DFT results

When the (10-10) surface of CrRhAs (space group P-62m) (11.1 Å slab) is calculated with PBEsol+DMFT (remark: not the ground state), the largest lasting moment of a d shell in the paramagnet is 4.246 μB and the largest instantaneous moment of a d shell is 4.346 μB. We ran GGA-PBEsol on the (100) surface of Co4Pt3 (space group I4/mmm) (4.0 Å slab) and found that its net magnetic moment is 1.30 μB per atom. When the point defect C_S (site 3 of 3) in wurtz-stannite Cu2HgSiS4 (6.25% C doping) is calculated with GW (G0W0 from r2SCAN) (remark: doubtful), the theoretical widest gap near the Fermi level is 0.712 eV and the theoretical gap between filled and empty levels is 0.712 eV. We ran r2SCAN+rVV10 on the point defect Mn_Hg in zinc-blende mercury telluride (1 of 16 replaced) and found that its net spin moment of the cell is 4.926 μB and its largest spin moment on one atom is 4.455 μB. We ran GGA-PBEsol on the (001) surface of Ir5Rh4 (space group Immm) (22.8 Å slab) and found that its density of states within about 0.2 eV of the Fermi level is 1.117 states/eV per atom. When Ru2OsP12 (space group P1) is calculated with GGA-PBEsol, the longitudinal speed of sound in a polycrystal is 7.594 km/s, the transverse speed of sound in a polycrystal is 4.520 km/s and the elastic Debye temperature is 599.2 K. We ran HSE06 hybrid DFT on the (001) surface of Sr2TaN3 (space group C2/c) (6.2 Å film) and found that its surface energy is 0.92 J/m². When LaIr2 (space group Fd-3m) is calculated with vdW-DF-cx, the volume is 18.7 Å³ per atom. In experiments on LaIr2 (Fd-3m), the volume is 18.92 Å³/atom (diffraction). We ran r2SCAN meta-GGA on BaMgSnAs2 (space group Cc) and found that its density of states within about 0.4 eV of the Fermi level is 0.104 states/eV per atom. When the point defect Mn_V in Ta2VMoC2 (space group P3m1) (1 of 4 replaced) is calculated with N12, the substitution energy is 0.87 eV. When the point defect Pd_V in indium vanadate-III (1 of 6 replaced) is calculated with r2SCAN meta-GGA, the substitution energy is 11.44 eV. When the (100) surface of Ni2HfGe2 (space group I4/mmm) (5.7 Å slab) is calculated with GGA-PBEsol (remark: doubtful), the density of states within about 0.2 eV of the Fermi level is 0.722 states/eV per atom. We ran r2SCAN meta-GGA on the (110) surface of Cu2SiS3 (space group Cmc21) (16.3 Å slab) and found that its ionization potential is 5.44 eV. When the (100) surface of YRu2Ge2 (space group I4/mmm) (8.4 Å film) is calculated with PET-OMat-S (machine-learned potential), the surface energy is 1.84 J/m². We ran SevenNet-l3i5 (machine-learned potential) on the point defect Zn_Ga in LaCo3Ga2 (space group P6/mmm) (1 of 12 replaced) and found that its substitution energy is 0.58 eV. When Sc-site Na (site 1 of 2) in Y₃ScO₆ (space group R-3) (1 of 4 replaced) is calculated with GGA-PBEsol, the net spin moment of the cell is 2 μB and the largest spin moment on one atom is 0.177 μB. We ran HSE06 hybrid DFT on the point defect Pb_Fe (site 2 of 2) in iron(II,III) oxide (space group Amm2) (1 of 18 replaced) (remark: doubtful: it includes the strain energy of another functional's geometry) and found that its substitution energy is 2.71 eV. When URh2B2C (space group Fmmm) is calculated with MGGAC, the theoretical band gap is 0.00 eV. We ran rVV10 on a two-dimensional structure of PoBiBr (space group P3m1) (1L) and found that its mean electron effective mass is 0.12 electron masses. We ran r2SCAN+rVV10 on the point defect Sn_Mg (4-fold site) in Ba2Mg3In4Al (space group C222) (1 of 9 replaced) and found that its density of states within about 0.4 eV of the Fermi level is 0.390 states/eV per atom. We ran HSE06+D3 on a two-dimensional structure of In3Ga3SSe5 (space group Cm) (1L) (remark: doubtful) and found that its ionization potential is 6.33 eV. When the point defect Ti_Si^{×} in TiPd5Si (space group P4/mmm) (simulation box of 28 atoms) is calculated with r2SCAN meta-GGA, the mean outward shift of the defect site's first shell of neighbours is 0.052 Å and the largest shift of a host atom is 0.055 Å. We ran r2SCAN+D3(BJ)+SOC on the point defect As_S (6-fold site) in AgBi2S3F (space group P21/m) (1 of 12 replaced) and found that its substitution energy is 1.49 eV. We ran r2SCAN+SOC on the point defect V_Se^{×} (next to 2 Cu and 2 Ge) in copper germanium selenide (space group P31m) (36-atom supercell, elemental reference states) (remark: doubtful: it includes the strain energy of another functional's geometry) and found that its formation energy is 0.51 eV. We ran GGA-PBEsol on Ga6PAs5 (space group Pm) and found that its theoretical widest gap near the Fermi level is 0.619 eV and its theoretical gap between filled and empty levels is 0.619 eV. We ran GGA-PBEsol on the (110) surface of Ag5Cu (space group P4/mmm) (4.0 Å slab) (remark: doubtful) and found that its density of states within about 0.2 eV of the Fermi level is 0.293 states/eV per atom. When a two-dimensional structure of IrNi3Se8 (space group P-3m1) (1L) is calculated with r2SCAN+D3(BJ), the mean distance to the nearest neighbour is 2.388 Å, the height between the outermost atoms is 2.636 Å and the lattice constant a is 6.990 Å. We ran PET-MAD-S 1.6 (machine-learned potential) on the (001) surface of Y6Ru5Ag (space group Immm) (21.5 Å slab) and found that its surface energy is 1.74 J/m². We ran r2SCAN meta-GGA on the (110) surface of La5As4Bi (space group I4/mmm) (6.2 Å slab) and found that its surface energy is 0.56 J/m². We ran TM on the point defect Zr_Fe in isoferroplatinum (FePt3) (1 of 8 replaced) (remark: not the ground state) and found that its density of states within about 0.4 eV of the Fermi level is 0.935 states/eV per atom, its spin polarisation near the Fermi level is -32.73 %, its net spin moment of the cell is 31.86 μB and its largest spin moment on one atom is 3.369 μB. When the (111) surface of Ca2Rh6B (space group Fm-3m) (18.7 Å film) is calculated with PET-OMAD-S (machine-learned potential), the surface energy is 1.53 J/m². When the (001) surface of SrMg4Ag2 (space group P42/mnm) (11.4 Å film) is calculated with HSE12s (remark: doubtful: it includes the strain energy of another functional's geometry), the surface energy is 0.76 J/m².